{"formula": "alpha-quartz silica", "case": "+2% biaxial strain parallel to (0001)", "xc": "DFT-PBEsol", "lattice parameter along the a axis [Å]": 5.058, "cell length c [Å]": 5.439, "mass per unit volume [g/cm³]": 2.484, "mean NN distance [Å]": 1.622, "smallest first-neighbour distance of silicon [Å]": 1.622, "maximum distance from Si to its first-shell neighbors [Å]": 1.624, "observed": "unstrained SiO2 (alpha quartz, P3121): a = 4.913, c = 5.405 Å (298 K, X-ray powder diffraction); unstrained SiO2 (quartz, P3121): density 2.648 g/cm³ (single crystal, 298 K)"}
{"formula": "Sn2NiFe", "sg": "#191", "case": "under 6 GPa pressure", "xc": "DFT-PBEsol", "lattice parameter along the a axis [Å]": 5.147, "cell length c [Å]": 8.487, "mass per unit volume [g/cm³]": 9.004, "mean NN distance [Å]": 2.573, "smallest first-neighbour distance of tin [Å]": 2.573, "maximum distance from Sn to its first-shell neighbors [Å]": 2.608}
{"formula": "ZnMg2O3", "sg": "#156", "case": "P3m1 chemical order, 17% hetero-pairs", "xc": "DFT (r2SCAN)", "lattice parameter along the a axis [Å]": 3.266, "cell length c [Å]": 15.33, "mass per unit volume [g/cm³]": 3.799, "mean NN distance [Å]": 1.970}
{"formula": "GaAgOS", "sg": "#25", "case": "-3.6% biaxial strain parallel to (010)", "xc": "DFT-PBEsol", "lattice parameter along the a axis [Å]": 3.152, "length of lattice vector b [Å]": 3.775, "cell length c [Å]": 5.474, "mass per unit volume [g/cm³]": 5.753, "mean NN distance [Å]": 2.074, "smallest first-neighbour distance of sulfur [Å]": 2.271}
{"formula": "Hf2CN", "sg": "#166", "case": "uniaxial strain ε = +1% along [100]", "xc": "DFT-PBE", "lattice parameter along the a axis [Å]": 3.271, "cell length c [Å]": 15.89, "mass per unit volume [g/cm³]": 13.04, "mean NN distance [Å]": 2.292, "smallest first-neighbour distance of hafnium [Å]": 2.287, "maximum distance from Hf to its first-shell neighbors [Å]": 2.326}
{"formula": "Pb2SSe", "case": "sheet, +4% uniaxial strain along a shortest lattice vector", "xc": "DFT-PBEsol", "lattice parameter along the a axis [Å]": 4.422, "length of lattice vector b [Å]": 4.159, "mean NN distance [Å]": 2.715, "thickness d from the bottommost to the topmost atom [Å]": 2.768, "smallest first-neighbour distance of selenium [Å]": 2.768, "maximum distance from Se to its first-shell neighbors [Å]": 3.036}
{"formula": "ordered In0.2Ga0.8As", "sg": "#44", "case": "+1% biaxial strain parallel to (001)", "xc": "DFT-PBE", "lattice parameter along the a axis [Å]": 4.167, "length of lattice vector b [Å]": 20.85, "cell length c [Å]": 5.782, "mass per unit volume [g/cm³]": 5.078, "mean NN distance [Å]": 2.514, "smallest first-neighbour distance of indium [Å]": 2.636}
{"formula": "AlCu2Ru", "sg": "#123", "xc": "DFT-PBE", "lattice parameter along the a axis [Å]": 3.059, "cell length c [Å]": 5.568, "mass per unit volume [g/cm³]": 8.132, "mean NN distance [Å]": 2.559}
{"formula": "orthorhombic lanthanum chromite", "case": "spin-unpolarized", "xc": "DFT-PBE", "lattice parameter along the a axis [Å]": 5.424, "length of lattice vector b [Å]": 7.756, "cell length c [Å]": 5.471, "mass per unit volume [g/cm³]": 6.894, "mean NN distance [Å]": 2.043, "observed": "LaCrO3 (orthorhombic GdFeO3-type perovskite, Pnma): a = 5.479, b = 7.759, c = 5.516 Å (300 K, Pnma setting, powder XRD, on the paper's own axes); LaCrO3 (perovskite, Pnma): density 6.74 g/cm³"}
{"formula": "ordered Hf0.5Zr0.25Ti0.25Si", "sg": "#25", "xc": "DFT (r2SCAN)", "lattice parameter along the a axis [Å]": 3.756, "length of lattice vector b [Å]": 7.546, "cell length c [Å]": 4.814, "mass per unit volume [g/cm³]": 7.405, "mean NN distance [Å]": 2.654}
{"formula": "VMnSr2O6", "sg": "#12", "xc": "PBE+U", "lattice parameter along the a axis [Å]": 9.471, "length of lattice vector b [Å]": 5.595, "cell length c [Å]": 5.632, "β (conventional cell) [°]": 126.1}
{"formula": "WC-type niobium nitride", "sg": "#187", "xc": "DFT-PBEsol", "lattice parameter along the a axis [Å]": 2.935, "cell length c [Å]": 2.857, "mass per unit volume [g/cm³]": 8.331, "mean NN distance [Å]": 2.216, "observed": "a = 2.94, c = 2.79 Å (diffraction); NbN (cubic, Fm-3m): density 8.47 g/cm³ (298 K)"}